Calculated properties

Compound & Space group & Method & V/N [Å³ per atom] & experiment \\
\hline
rock-salt MgSe & - & PET-MAD-S 1.6 (machine-learned potential) & 21 & - \\
CoIr2 & P-3m1 & DFT (PBEsol) & 13 & - \\
GeSi3O8 & #65 & rigid-ion Morse (force field) & 9 & - \\
MoW2O9 (molybdenum tungsten oxide) & #164 & DFT (PBE) & 14 & - \\
alpha-CuInSe2 & - & SevenNet-0 (machine-learned potential) & 25 & volume 24.26 Å³/atom (diffraction) \\
SnSiO4 & #5 & SevenNet-0 (machine-learned potential) & 20 & - \\
LaIrGe3 (lanthanum iridium germanide) & #107 & PET-OMAD-S (machine-learned potential) & 19 & - \\
Sn2Si3Ge5 & #156 & SevenNet-0 (machine-learned potential) & 25 & - \\
Al4Sb2AsP & #111 & DFT (PBE) & 26 & - \\
SnS & Pnma & MACE-MPA-0 (machine-learned potential) & 26 & volume 24.31 Å³/atom (diffraction) \\
RhLiPb4 & I422 & DFT (PBEsol) & 22 & - \\
AlIn3P2Sb2 & #42 & DFT (PBEsol) & 28 & - \\
TiCo2Al intermetallic & #123 & DFT (PBEsol) & 12 & - \\
Al5InN6 & P31m & DFT (PBE) & 11 & - \\
SnGeO4 & #65 & rigid-ion Morse (force field) & 11 & - \\
Ta2NbGe6 (tantalum niobium germanide) & #21 & DFT (PBEsol) & 16 & - \\
InGa2Al3As6 (indium gallium aluminum arsenide) & #1 & DFT (PBEsol) & 24 & - \\
Ca2MgCdF8 (calcium magnesium cadmium fluoride) & #25 & PET-MAD-S 1.6+D3(BJ) (machine-learned potential) & 12 & - \\
GeS2 & #137 & PET-MAD-S 1.6+D3(BJ) (machine-learned potential) & 22 & GeS2 (I-42d): volume 22.88 Å³/atom (diffraction) \\
MgZnSnSiO6 & #146 & rigid-ion Morse (force field) & 10 & - \\
Ag3CuI4 (silver copper iodide) & #215 & PET-MAD-S 1.6 (machine-learned potential) & 33 & - \\
Y2ScAlO6 (yttrium scandium aluminum oxide) & #146 & DFT (PBE) & 12 & - \\
MnAu2 intermetallic & #139 & DFT-LDA & 16 & - \\
hexagonal Gd2O3 & P-3m1 & SevenNet-0+D3(BJ) (machine-learned potential) & 14 & Gd2O3 (Ia-3): volume 15.80 Å³/atom (293 K, diffraction) \\